BiSrCsBr6 (P312), under biaxial strain of +1.6% in the (11-20) plane by HISS → calculated band gap 4.82 eV
zinc blende magnesium telluride, under +6.75% shear between [001] and [110] by HSE06 → calculated smallest direct gap 3.011 eV [lab value: unstrained MgTe (F-43m): band gap = 3.5 eV (quoted in the Experimental column of Table 1)]
InAu2Y3 (P4/mmm), under biaxial strain of -1% in the (100) plane by r2SCAN → volume 24.1 Å³ per atom
NbBiBa2O6 (C2/m), [001] axis strained uniaxially by +1.6% by revM06 → calculated band gap 4.89 eV [lab value: NbBiBa2O6 (double perovskite, R-3): band gap = 2.8 eV (film, 300 K, UV-vis-NIR absorption)]
A15 IrNb3, +1% biaxial strain in (001), no Poisson relaxation by HSE06 → density of states within about 0.2 eV of the Fermi level 0.389 states/eV per atom, energy relative to the unstrained cell 6.164 meV/atom, mean in-plane stress, positive in tension 5.752 GPa
ordered Hf0.5Zr0.5O2 (P-4m2), under +1.5% shear between [001] and [110] by vdW-DF-cx → energy relative to the unstrained cell 0.326 meV/atom, shear stress 0.576 GPa
AlPd2Ba (Pmmn) by N12 → volume 23.1 Å³ per atom
AlNi2Mg (P63/mmc) by MS-B86bl → density of states within about 0.2 eV of the Fermi level 0.560 states/eV per atom
SrGaAlTe4 (P4/nbm) by r2SCAN+D3(BJ)-ATM (remark: without LO-TO splitting) → top optical phonon 333 cm⁻¹
InZnAgPd (F-43m) by HSE12 → elastic constant C44 52.79 GPa, Poisson's ratio (Hill average) 0.389
Pd2InTlF6 (Fm-3m) by LDA → transverse speed of sound in a polycrystal 1.657 km/s, elastic Debye temperature 228.8 K
BaGaPO (P3m1) by HSE06 → calculated smallest direct gap 2.488 eV
ordered Cs0.5K0.5O (C2/c) by r2SCAN → static permittivity 8.0
BiY2O2 (I4/mmm) by HSE06 (remark: without LO-TO splitting) → top optical phonon 540 cm⁻¹
In3AlP3Sb (Pmm2) by r2SCAN → calculated band gap 0.89 eV
TiNb2CN2 (I4/mmm) by PBEsol → density of states within about 0.2 eV of the Fermi level 0.385 states/eV per atom, shear modulus (Hill average) 167.8 GPa, Young's modulus (Hill average) 423.2 GPa, elastic constant C11 552.0 GPa, elastic constant C12 276.3 GPa, elastic constant C13 132.5 GPa
LaGe (lanthanum monogermanide) (Pnma) by r2SCAN → volume 27.0 Å³ per atom [lab value: LaGe (Cmcm): volume = 26.46 Å³/atom (diffraction)]
ordered Sn0.25Ge0.625Si0.125 (P3m1) by optPBE-vdW → lowest optical phonon at the zone centre (negative if imaginary) 42.47 cm⁻¹
Tc2CaO8 (P-3m1) by HSE06+D3 (remark: doubtful: it relaxed to a cell whose proportions differ from the given one's by over 8%) → volume 16.8 Å³ per atom
ZnCo2ZrHf (C2) by r2SCAN → lattice constant a 6.568 Å, lattice constant b 7.366 Å, lattice constant c 4.039 Å, density 9.762 g/cm³, mean distance to the nearest neighbour 2.456 Å, mean distance from Zn to its 4 nearest neighbours 2.477 Å
Mg4Te3Se (P-43m) by r2SCAN → volume 31.7 Å³ per atom
TiScO (P4/nmm) by PBEsol+SOC → calculated band gap 0.00 eV
Sn2PbMgTe4 (P2/m), +4.5% biaxial strain in (001), no Poisson relaxation by HSE06 → calculated band gap 0.44 eV
AlZn8 (I4/mmm) by PBEsol → bulk modulus 87 GPa
MnLiCsTe2 (I-4m2) by SevenNet-0 (machine-learned potential) (remark: not the ground state) → volume 34.2 Å³ per atom
Sr2BaBPO3 (P63mc) by HSE06 (remark: doubtful: it includes the strain energy of another functional's geometry) → energy of mixing from Sr3BPO3 and Ba3BPO3 in the P63/mmc structure -4.483 meV/atom
AlAg2Ba2 (Immm) by HSE12s → volume 31.5 Å³ per atom
WP2 (tungsten diphosphide) (Cmc21), under biaxial strain of -1% in the (100) plane by HSE06 → volume 14.3 Å³ per atom [lab value: unstrained WP2 (Cmc21): volume = 14.64 Å³/atom (diffraction)]
MgGeO3 (magnesium metagermanate) (C2/m) by LDA → hole mass (harmonic mean over directions) 2.801 m_e
In2Al2PAs3 (C2/m), +3.6% biaxial strain in (001), no Poisson relaxation by r2SCAN → density of states within about 0.2 eV of the Fermi level 0.416 states/eV per atom, energy relative to the unstrained cell 26.90 meV/atom, mean in-plane stress, positive in tension 5.449 GPa
Sr4ZnO5 (I4/mmm) by PBEsol → volume 15.6 Å³ per atom
MnLaAsO6 (P312), at the lattice parameters of LaMnSbO6 by HSE06 → largest spin moment on one atom 2.844 μB